Calculated properties

When pyrope garnet Al2Mg3O12Si3 is calculated with AM05, the computed min. direct gap is 5.16 eV. As measured, Al2Mg3O12Si3 (Ia-3d) has a band gap of 8.7 eV (pyrope, 300 K, normal-incidence specular reflectance).
When CsErSe3Zn (Cmcm) is calculated with hybrid DFT (HSE06) (remark: 4f levels left out), the computed min. direct gap is 3.15 eV. As measured, it has an optical gap of 2.56 eV (for the face normal to the 10.9 Å axis, at an unstated temperature, by optical absorption, on a single crystal).
We ran PBE0 on melilite-type CdGe2OS6Sr2 (r2SCAN-optimized structure) and found that its computed min. direct gap is 4.35 eV. Experiment gives CdGe2OS6Sr2 (P-421m) a band gap of 3.13 eV (powder, 295 K, diffuse reflectance).
We ran DD-r2SCANH with spin-orbit coupling on perovskite barium zirconium trisulfide (Pnma) (at the r2SCAN+rVV10 geometry) and found that its computed min. direct gap is 1.93 eV. Experimentally, it has a band gap of 1.81 eV (distorted perovskite, ceramic, 300 K, photoluminescence).
When Mn2SiO4 (dimanganese silicate) (Pnma) is calculated with RPBE, the computed min. direct gap is 1.55 eV.
We ran hybrid DFT (HSE06) on half-Heusler NiSbY and found that its computed min. direct gap is 1.53 eV.
We ran B3LYP on NdAlO3 (neodymium aluminum oxide) (R-3c) (remark: 4f levels left out) and found that its computed min. direct gap is 6.28 eV.
We ran G0W0@r2SCAN on Ag2GeIn2Se6 (Cc) (at the r2SCAN+rVV10 geometry) and found that its computed min. direct gap is 1.57 eV. When Ag2GeIn2Se6 (Cc) is measured, the optical gap is 1.55 eV (single crystal, 300 K).
When S4Tm2Zn (Pnma) is calculated with PBE0 (remark: 4f levels left out), the computed min. direct gap is 4.08 eV. Experimentally, it has a band gap of 3.6 eV (olivine type).
When AsBrHg3S4 (P63mc) (r2SCAN-optimized structure) is calculated with B3LYP (remark: it relaxed far from the starting structure), the computed min. direct gap is 2.94 eV.
When SmPO4 (P21/c) is calculated with PBE0 (remark: 4f levels left out), the computed min. direct gap is 8.41 eV.
When MnPS3 (manganese thiophosphate) (C2/m) is calculated with r2SCANh, the computed min. direct gap is 3.00 eV. Measurements on MnPS3 (C2/m) find a band gap of 3.0 eV.
We ran G0W0@r2SCAN on SnGeS3 (P21/c) (on the r2SCAN+rVV10 structure) and found that its computed min. direct gap is 2.70 eV. Experimentally, SnGeS3 (P21/c) has a band gap of 2.23 eV.
We ran PBE0 on zabuyelite (dilithium carbonate) and found that its computed min. direct gap is 8.21 eV. As measured, Li2CO3 (C2/c) has an optical gap of 7.5 eV (roughly, between 7.1 and 7.6 eV by the onset's assumed shape, at 295 K, by reflection electron energy loss spectroscopy).
When Ba3Ta2Se9 (P21/c) (on the r2SCAN+rVV10 structure) is calculated with r2SCANh, the computed min. direct gap is 2.02 eV. In experiments on it, the band gap is 1.6 eV (monoclinic Ba3TM2Se9 type, powder, 298 K, UV-vis diffuse reflectance).
When iridarsenite (iridium diarsenide) is calculated with vdW-DF-cx, the computed min. direct gap is 0.98 eV.
When Sr2AlNbO6 (Fm-3m) is calculated with revPBE, the computed min. direct gap is 3.02 eV.
We ran DFT (PBE) on orthorhombic copper metagermanate and found that its computed min. direct gap is 1.07 eV. As measured, CuGeO3 (dehydrated dioptase type, R-3) has a band gap of 3.47 eV (powder, 300 K, UV-VIS reflectance).
We ran r2SCAN+rVV10 on BaO12Sm2Ti4 (Pm) (remark: 4f levels left out) and found that its computed min. direct gap is 2.67 eV.
When AsSe2Tl (P21/c) (at the r2SCAN+rVV10 geometry) is calculated with mBJ, the computed min. direct gap is 1.26 eV.
When SrTa2O6 (Pnma) is calculated with B3LYP, the computed min. direct gap is 5.08 eV. Experimentally, SrTa2O6 (Pnma) has a band gap of 4.4 eV (orthorhombic).
We ran HSE06+D3 on CdCsSe3Y (Cmcm) and found that its computed min. direct gap is 3.19 eV. As measured, it has an optical gap of 2.54 eV (for light along the 11.1 Å axis, at an unstated temperature, by optical absorption, on a single crystal).
We ran HSEsol on cubic trihafnium tetranitride and found that its computed min. direct gap is 1.90 eV. As measured, Hf3N4 (I-43d) has a band gap of 1.8 eV (cubic (c-Hf3N4)).
We ran r2SCAN+rVV10 on C40 CrSi2 (P6222) and found that its computed min. direct gap is 0.80 eV. Measurements on it find a smallest direct gap of 0.67 eV (optical absorption).